First-principles data

* rock-salt AgBr [Fm-3m]: GFN1-xTB (tight binding) isotropic Poisson ratio (VRH) 0.407, polycrystalline longitudinal elastic wave velocity v_l 3.341 km/s, isotropic aggregate V_S 1.322 km/s, Debye temperature (elastic) 152.2 K [observed: Poisson's ratio 0.399 (rock salt, single crystal, 300 K, Hill average of measured single-crystal constants, ultrasonic pulse), longitudinal speed of sound 3.06 km/s (low temperature, LA phonon velocity near zone centre), Debye temperature 144 K (298 K, calorimetric, room temperature fit)]
* BaSnO3 (barium stannate) [No. 221], on the lattice of BaFeO3: PBEsol isotropic Poisson ratio (VRH) 0.298, polycrystalline longitudinal elastic wave velocity v_l 7.870 km/s, isotropic aggregate V_S 4.224 km/s, Debye temperature (elastic) 617.6 K [observed: BaSnO3 (Pm-3m): longitudinal speed of sound 6.37 km/s (at 95% of full density, at room temperature, by ultrasonic pulse-echo, on a polycrystal); BaSnO3 (cubic, Pm-3m): Debye temperature 497 K (single crystal, calorimetric, undoped, flux-grown, specific heat); unstrained BaSnO3 (Pm-3m): Poisson's ratio 0.221 (polycrystal, 95% dense, ultrasonic pulse-echo), transverse speed of sound 3.82 km/s (polycrystal, 95% dense, 295 K, ultrasonic pulse-echo)]
* ordered AlSb0.75P0.25 [No. 215]: PBEsol isotropic Poisson ratio (VRH) 0.273, Vickers hardness H_V from an empirical formula 4.880 GPa, polycrystalline longitudinal elastic wave velocity v_l 5.133 km/s, isotropic aggregate V_S 2.871 km/s, Debye temperature (elastic) 318.4 K
* sc arsenic: PBE isotropic Poisson ratio (VRH) 0.297, polycrystalline longitudinal elastic wave velocity v_l 4.611 km/s, isotropic aggregate V_S 2.476 km/s, Debye temperature (elastic) 301.0 K [observed: As (phase not stated): Debye temperature 282 K (low-temperature value)]
* Sr2HfGeO6 [No. 225]: PBE isotropic Poisson ratio (VRH) 0.249, polycrystalline longitudinal elastic wave velocity v_l 6.709 km/s, isotropic aggregate V_S 3.877 km/s, Debye temperature (elastic) 548.6 K
* diamond cubic silicon [No. 227]: WC isotropic Poisson ratio (VRH) 0.230, Vickers hardness H_V from an empirical formula 9.015 GPa, polycrystalline longitudinal elastic wave velocity v_l 8.630 km/s, isotropic aggregate V_S 5.109 km/s, Debye temperature (elastic) 616.7 K [observed: Poisson's ratio 0.23 (polycrystal), Knoop hardness 1150 kgf/mm² (diamond, 300 K), longitudinal speed of sound 8.43 km/s (approximate), transverse speed of sound 5.84 km/s (approximate, anisotropic), Debye temperature 647 K (calorimetric, low-temperature limit, T to 0 K)]
* MoO3 (molybdenum trioxide) [No. 221]: r²SCAN isotropic Poisson ratio (VRH) 0.274, polycrystalline longitudinal elastic wave velocity v_l 9.493 km/s, isotropic aggregate V_S 5.301 km/s, Debye temperature (elastic) 735.9 K [observed: MoO3 (Pnma): Debye temperature 340 K (calorimetric, specific heat)]
* Si7Ge [P-43m]: r²SCAN isotropic Poisson ratio (VRH) 0.210, Vickers hardness H_V from an empirical formula 10.25 GPa, polycrystalline longitudinal elastic wave velocity v_l 8.214 km/s, isotropic aggregate V_S 4.979 km/s, Debye temperature (elastic) 599.5 K
* cubic perovskite BaMoO3 [No. 221]: PBE isotropic Poisson ratio (VRH) 0.288, polycrystalline longitudinal elastic wave velocity v_l 6.508 km/s, isotropic aggregate V_S 3.548 km/s, Debye temperature (elastic) 494.7 K
* cubic SrZrO3 [Pm-3m]: rev-vdW-DF2 isotropic Poisson ratio (VRH) 0.251, polycrystalline longitudinal elastic wave velocity v_l 7.412 km/s, isotropic aggregate V_S 4.273 km/s, Debye temperature (elastic) 579.4 K [observed: SrZrO3 (Pnma): Poisson's ratio 0.25]
* Tl2Te5 [No. 87]: PBE (remark: doubtful) isotropic Poisson ratio (VRH) 0.253
* zinc-blende GaP [F-43m]: PBE isotropic Poisson ratio (VRH) 0.225, Vickers hardness H_V from an empirical formula 7.747 GPa, polycrystalline longitudinal elastic wave velocity v_l 6.010 km/s, isotropic aggregate V_S 3.578 km/s, Debye temperature (elastic) 428.4 K [observed: Poisson's ratio 0.31 (single crystal), Knoop hardness 950 kgf/mm² (25 g load, orientation-dependent), longitudinal speed of sound 6.32 km/s (298 K), transverse speed of sound 3.75 km/s, Debye temperature 460 K (zincblende, 300 K)]
* zinc-blende CdSe [F-43m]: PBEsol isotropic Poisson ratio (VRH) 0.367, polycrystalline longitudinal elastic wave velocity v_l 3.598 km/s, isotropic aggregate V_S 1.649 km/s, Debye temperature (elastic) 181.7 K [observed: CdSe (P63mc): Poisson's ratio 0.37, longitudinal speed of sound 3.68 km/s (polycrystal, 295 K, ultrasonic pulse-echo), transverse speed of sound 1.54 km/s (single crystal, 300 K, piezoelectrically active shear mode), Debye temperature 181 K]
* cubic CaNbO3: PBEsol isotropic Poisson ratio (VRH) 0.345, polycrystalline longitudinal elastic wave velocity v_l 7.685 km/s, isotropic aggregate V_S 3.735 km/s, Debye temperature (elastic) 536.8 K
* antifluorite magnesium germanide [No. 225]: MS2 isotropic Poisson ratio (VRH) 0.174, polycrystalline longitudinal elastic wave velocity v_l 6.115 km/s, isotropic aggregate V_S 3.843 km/s, Debye temperature (elastic) 452.4 K [observed: Debye temperature 363 K]
* alpha-tin [No. 227]: LAK isotropic Poisson ratio (VRH) 0.229, Vickers hardness H_V from an empirical formula 3.556 GPa, polycrystalline longitudinal elastic wave velocity v_l 3.595 km/s, isotropic aggregate V_S 2.132 km/s, Debye temperature (elastic) 209.0 K [observed: Debye temperature 210 K (gray); Sn (I41/amd): longitudinal speed of sound 3380 m/s, or 3.38 km/s (293 K), transverse speed of sound 1.67 km/s (298 K); Sn (phase not stated): microindentation hardness 7.1 kgf/mm² (projected-area hardness from both Knoop diagonals, 0.98 N load, high-purity metal, Knoop indenter); Sn (tetragonal, I41/amd): Poisson's ratio 0.33 (298 K)]